Simulation summary

Calculations on Cu4 Mg1 Sn1 (space group F4̄3m) (under biaxial strain of -2% in the (001) plane) with DFT-HSE06 yield a DOS within ~0.2 eV of E_F of 0.121 states/eV per atom, a total energy per atom referenced to zero strain of 6.982 meV atom⁻¹ and a mean in-plane normal stress in the tension-positive convention of -4.039 GPa.
With WC, we obtain for C54 titanium digermanide a DOS within ~0.2 eV of E_F of 0.368 states/eV per atom.
Calculations on Ba2 Br1 N2 (space group C2/c) (under uniaxial strain of -2.4% in the [100] direction) with N12 yield a DOS within ~0.2 eV of E_F of 0.479 states/eV per atom.
Calculations on CsCl-type PdCu with rSCAN yield a DOS within ~0.2 eV of E_F of 0.837 states/eV per atom and an average Fermi velocity of 3.419 10⁵ m/s.
With DFT-PBEsol, we obtain for In1 La2 (space group I4/mmm) a DOS within ~0.2 eV of E_F of 1.197 states/eV per atom, an average Fermi velocity of 3.532 10⁵ m/s, a Drude plasma energy ħω_p averaged over directions of 4.212 eV, a free-carrier plasma energy in the ab plane of 4.520 eV, a ħω_p,c of 3.517 eV and an orientationally averaged ρλ figure of merit of 11.12 10⁻¹⁶ Ω m².
With DFT-r2SCAN, we obtain for Ga1 Pt2 Si1 (space group P4/mmm) a DOS within ~0.2 eV of E_F of 0.300 states/eV per atom, an average Fermi velocity of 8.568 10⁵ m/s, a Drude plasma energy ħω_p averaged over directions of 6.733 eV, a free-carrier plasma energy in the ab plane of 6.949 eV, a ħω_p,c of 6.277 eV and an orientationally averaged ρλ figure of merit of 10.27 10⁻¹⁶ Ω m².
Calculations on Zn3In (space group R-3m) with DFT (LDA) yield a DOS within ~0.2 eV of E_F of 0.312 states/eV per atom and an average Fermi velocity of 12.27 10⁵ m/s.
Calculations on Cr1 O2 Sn1 (space group P6₃/mmc) (+1.5% (112̄0) biaxial strain, out-of-plane dimension fixed) with DFT-HSE06 yield a DOS within ~0.2 eV of E_F of 0.084 states/eV per atom, a spin polarization ratio near the Fermi energy of -0.06 %, a maximum local spin moment of 2.677 μB, a total energy per atom referenced to zero strain of 6.291 meV atom⁻¹ and a mean in-plane normal stress in the tension-positive convention of 5.141 GPa.
With DFT-PBEsol, we obtain for ordered Mg₀.₅Zn₀.₅La₂ (space group P4/mmm) a DOS within ~0.2 eV of E_F of 1.257 states/eV per atom, a Drude plasma energy ħω_p averaged over directions of 4.039 eV, a free-carrier plasma energy in the ab plane of 4.507 eV, a ħω_p,c of 2.885 eV, an orientationally averaged ρλ figure of merit of 12.38 10⁻¹⁶ Ω m² and a bulk resistivity × MFP, basal plane of 10.42 10⁻¹⁶ Ω m².
With DFT-r2SCAN, we obtain for ordered Sr₀.₅Ca₀.₅Br (space group R3̄m) (under uniaxial strain of +1.5% in the [11̄00] direction) a DOS within ~0.2 eV of E_F of 0.572 states/eV per atom, an average Fermi velocity of 3.134 10⁵ m/s, a total energy per atom referenced to zero strain of 0.457 meV atom⁻¹ and a uniaxial tensile stress (negative in compression) of 0.228 GPa.
Calculations on HfCoZn (space group Cmcm) with DFT-HSE06 yield a DOS within ~0.2 eV of E_F of 0.355 states/eV per atom.
Calculations on Y2PdTe (space group R-3m) with r2SCAN+SOC yield a DOS within ~0.2 eV of E_F of 0.621 states/eV per atom and an average Fermi velocity of 3.273 10⁵ m/s.
With vdW-DF3-opt1, we obtain for Pd1 Ti2 Zn1 (space group I4/mmm) a DOS within ~0.2 eV of E_F of 1.096 states/eV per atom and an average Fermi velocity of 3.810 10⁵ m/s.
With rVV10, we obtain for S1 Te1 V1 (space group R3̄m) a DOS within ~0.2 eV of E_F of 0.839 states/eV per atom, a spin polarization ratio near the Fermi energy of 75.73 %, an isotropic shear modulus μ (Hill approximation) of 15.58 GPa, an E_VRH of 40.02 GPa, a stiffness matrix element C11 of 68.78 GPa and a stiffness matrix element C12 of 29.94 GPa.
Calculations on Co1 Nb2 (space group I4/mcm) (under biaxial strain of -1.5% in the (110) plane) with DFT-r2SCAN yield a DOS within ~0.2 eV of E_F of 0.859 states/eV per atom, a total energy per atom referenced to zero strain of 5.167 meV atom⁻¹ and a mean in-plane normal stress in the tension-positive convention of -3.795 GPa.
With WC, we obtain for ScZrTi2As2 (space group I4mm) (on the lattice of ScZrTi2Sb2) a DOS within ~0.2 eV of E_F of 0.889 states/eV per atom.
With HSEsol, we obtain for C4 V3 Zr1 (space group Pmmm) a DOS within ~0.2 eV of E_F of 0.319 states/eV per atom.
Calculations on Ag2 Hg1 Pb1 Te4 (space group I4̄2m) with N12 yield a DOS within ~0.2 eV of E_F of 0.276 states/eV per atom.
Calculations on Cl6 Mo1 Na1 (space group R3̄) (under uniaxial strain of +2% in the [0001] direction) with OFR2 yield a DOS within ~0.2 eV of E_F of 0.648 states/eV per atom, a spin polarization ratio near the Fermi energy of 99.99 %, a maximum local spin moment of 0.893 μB, a total energy per atom referenced to zero strain of 0.165 meV atom⁻¹ and a uniaxial tensile stress (negative in compression) of 0.506 GPa.
With DFT-HSE06, we obtain for Co1 Ni3 (space group I4/mmm) (remark: doubtful: it relaxed to a cell whose proportions differ from the given one's by over 8%) a DOS within ~0.2 eV of E_F of 0.326 states/eV per atom, a spin polarization ratio near the Fermi energy of -35.79 % and a maximum local spin moment of 2.290 μB. Experiment gives Co1 Ni3 (alloy, Fm-3m) an ordered moment of 1.9 μB (for Co, neutron diffuse scattering).
Calculations on InScCu2O2Te2 (space group P4mm) with DFT-PBEsol yield a DOS within ~0.2 eV of E_F of 0.243 states/eV per atom, an isotropic shear modulus μ (Hill approximation) of 18.40 GPa, an E_VRH of 50.21 GPa, a stiffness matrix element C11 of 127.2 GPa, a stiffness matrix element C12 of 53.23 GPa and a stiffness matrix element C13 of 32.26 GPa.
With DFT-PBEsol, we obtain for A15 trichromium silicide (under biaxial strain of -2% in the (111) plane) a DOS within ~0.2 eV of E_F of 0.642 states/eV per atom, a total energy per atom referenced to zero strain of 15.11 meV atom⁻¹ and a mean in-plane normal stress in the tension-positive convention of -11.30 GPa.
Calculations on Au1 Cu3 Zn4 (space group P4/mmm) (+1.5% shear, axes [100] and [001]) with DFT-PBEsol yield a DOS within ~0.2 eV of E_F of 0.251 states/eV per atom, a total energy per atom referenced to zero strain of 0.850 meV atom⁻¹ and a shearing stress of 1.356 GPa.
Calculations on Au3CuAg2 (space group C2/m) (+3% uniaxial strain along [010], other dimensions held) with WC yield a DOS within ~0.2 eV of E_F of 0.284 states/eV per atom.